{"compound": "VZnCd2Ga3", "space_group": "C2/m", "method": "hybrid DFT (HSE06)", "calculated band gap [eV]": 0.00}
{"compound": "Ba2ZnS3", "space_group": "Pnma", "system": "(001) in-plane biaxial strain of -0.8%", "method": "HISS", "calculated band gap [eV]": 3.31, "observed": "unstrained Ba2ZnS3 (Pnma): band gap = 3.18 eV (powder, optical absorption spectrum)"}
{"compound": "ordered Cd0.6Hg0.4Se0.4Te0.6", "space_group": "Cm", "system": "+1.6% (001) biaxial strain, out-of-plane dimension fixed", "method": "DFT-PBEsol", "remark": "doubtful: it relaxed to a cell whose proportions differ from the given one's by over 8%", "calculated band gap [eV]": 0.00}
{"compound": "YIr2In", "space_group": "P63/mmc", "method": "hybrid DFT (HSE06)", "calculated band gap [eV]": 0.00}
{"compound": "alpha-nitrogen", "space_group": "Pa-3", "system": "at 1 GPa", "method": "rev-vdW-DF2", "remark": "doubtful: the pseudopotential, basis or grid may have caused an error", "calculated band gap [eV]": 6.81, "observed": "N2 (Pa-3): optical gap = 8.5 eV (film, 6 K, VUV absorption)"}
{"compound": "CoNi4Cu3", "space_group": "P2/m", "system": "(001) in-plane biaxial strain of -1%", "method": "DFT-PBEsol", "calculated band gap [eV]": 0.00}
{"compound": "MgCdTe2", "space_group": "Cm", "method": "mTASK", "calculated band gap [eV]": 3.01}
{"compound": "Sr4CuAg3Zn2", "space_group": "Cm", "system": "(001) in-plane biaxial strain of -1%", "method": "DFT (r2SCAN)", "calculated band gap [eV]": 0.00}
{"compound": "MgAg4As2", "space_group": "R-3m", "method": "MS-PBEl", "calculated band gap [eV]": 0.00}
{"compound": "ordered Rb0.5Na0.5PbBi", "space_group": "P3m1", "method": "sX-LDA", "calculated band gap [eV]": 0.00}
{"compound": "NaBaHgBi", "space_group": "F-43m", "system": "(111) in-plane biaxial strain of +0.5%", "method": "hybrid DFT (HSE06)", "calculated band gap [eV]": 1.07}
{"compound": "CaZn", "space_group": "Pm-3m", "method": "hybrid DFT (HSE06)", "calculated band gap [eV]": 0.00}
{"compound": "SiGeS4", "space_group": "I-4", "system": "-1% biaxial strain in the (100) plane", "method": "HSE12s", "calculated band gap [eV]": 3.76}
{"compound": "Ir3Se2Te4", "space_group": "C2/m", "method": "DFT-PBEsol", "calculated band gap [eV]": 0.00}
{"compound": "VSnPtSe6", "space_group": "Cm", "system": "spins alternating (110) planes", "method": "r2SCAN+D3(BJ)", "calculated band gap [eV]": 0.00}
{"compound": "H3Se2", "space_group": "P1", "system": "at 1 GPa", "method": "HSE06+D3", "calculated band gap [eV]": 3.51}
{"compound": "strontium indate (SrIn2O4)", "space_group": "Ama2", "method": "DFT-PBEsol", "calculated band gap [eV]": 1.30, "observed": "SrIn2O4 (tunnel structure, Pnma): band gap = 3.6 eV"}
{"compound": "Pb3Si3N8", "space_group": "P-6", "method": "PBEsol0", "calculated band gap [eV]": 1.96}
{"compound": "Ca8Te3SeF8", "space_group": "C2/m", "method": "DFT-PBEsol", "calculated band gap [eV]": 1.76}
{"compound": "In2GaS", "space_group": "Cmcm", "system": "-2% biaxial strain in the (010) plane", "method": "DFT (r2SCAN)", "calculated band gap [eV]": 0.00}
{"compound": "TiMnCoGa", "space_group": "F-43m", "system": "-2.4% biaxial strain in the (001) plane, other dimensions held", "method": "DFT-PBEsol", "calculated band gap [eV]": 0.00}
{"compound": "Ni2AgCu5", "space_group": "C2/m", "system": "(010) in-plane biaxial strain of +2%", "method": "HISS", "calculated band gap [eV]": 0.00}
{"compound": "Au8In3Sn", "space_group": "R3m", "method": "DFT (LDA)", "calculated band gap [eV]": 0.00}
{"compound": "ordered RbCuS0.5Te0.5", "space_group": "Amm2", "system": "uniaxially strained by +1.5% along [010]", "method": "hybrid DFT (HSE06)", "calculated band gap [eV]": 2.55}